trigonal MgZn₂SSe₂ (space group P3m1, No. 156)
functional: PBEsol
volume per atom: 18.1 A^3/atom

tetragonal PdNi₂Al (space group P4/mmm, No. 123), uniaxial strain ε = -1.5% along [001]
functional: PET-OMat-S (machine-learned potential)
volume per atom: 12.4 A^3/atom

tetragonal Ca₂SrTi₂O₇ (space group I4/mmm, No. 139)
functional: MACE-MPA-0 (machine-learned potential)
volume per atom: 12.6 A^3/atom

orthorhombic TiMo₂ (space group Cmcm, No. 63)
functional: HSE06
volume per atom: 15.5 A^3/atom

cubic Zr₃TaN (space group Pm3̄m, No. 221)
functional: MS0
volume per atom: 18.0 A^3/atom

monoclinic Au₄AgIn (space group C2/m, No. 12), uniaxial strain ε = +1.6% along [001]
functional: HSE06
volume per atom: 18.2 A^3/atom

HfTaNi6 (space group P-6m2)
functional: r²SCAN+rVV10
volume per atom: 12.1 A^3/atom

AsP7 (space group P1)
functional: rVV10
volume per atom: 21.0 A^3/atom

trigonal MgCa₂F₆ (space group P3̄1m, No. 162), uniaxial strain ε = +1.5% along [0001]
functional: PET-OMat-S (machine-learned potential)
volume per atom: 14.1 A^3/atom

rhombohedral InGaN₂ (space group R3̄m, No. 166), 1.5 GPa
functional: PET-MAD-S 1.6 (machine-learned potential)
volume per atom: 10.9 A^3/atom

RhAl7 (space group P4/mmm)
functional: HSE06
volume per atom: 15.3 A^3/atom

monoclinic Na₂YBiSe₄ (space group P2/m, No. 10)
functional: HSE06
volume per atom: 26.3 A^3/atom

TaPt (space group Cmcm)
functional: PET-OMat-S (machine-learned potential)
volume per atom: 16.8 A^3/atom

trigonal Ta₂Nb₂CN (space group P3m1, No. 156), +2% (0001) biaxial strain
functional: PET-MAD-S 1.6 (machine-learned potential)
volume per atom: 14.1 A^3/atom

In2SeMoO8 (space group Cmmm)
functional: SOGGA11
volume per atom: 12.7 A^3/atom

BaO (space group F-43m)
functional: PBEsol
volume per atom: 25.2 A^3/atom

tetragonal Rh₂PdZn₃ (space group P4/mmm, No. 123), 8 GPa
functional: r²SCAN+D3(BJ)-ATM
volume per atom: 12.9 A^3/atom

trigonal B₂Al₄N₃As₃ (space group P3m1, No. 156)
functional: r2SCAN
volume per atom: 14.0 A^3/atom

tetragonal BaCa₃S₄ (space group P4/mmm, No. 123)
functional: CAM-B3LYP+SOC
volume per atom: 26.3 A^3/atom

tetragonal Ti₅VAu₂ (space group P4̄m2, No. 115)
functional: LDA
volume per atom: 15.2 A^3/atom

rhombohedral BeCdZn₂S₄ (space group R3m, No. 160), -1.5% (0001) biaxial strain
functional: PBEsol
volume per atom: 18.8 A^3/atom

8H-SiC (space group P63mc), at 4 GPa
functional: MEAM (force field)
volume per atom: 10.2 A^3/atom
experiment: SiC (8-layer polytype, P63mc) at ambient pressure: volume = 10.34 Å³/atom (diffraction)

orthorhombic GaAl₂P₃ (space group Imm2, No. 44), 8 GPa
functional: PBEsol
volume per atom: 18.8 A^3/atom

orthorhombic CsH₂I (space group Pmmn, No. 59), +0.8% (001) biaxial strain
functional: PET-OMAD-S (machine-learned potential)
volume per atom: 29.7 A^3/atom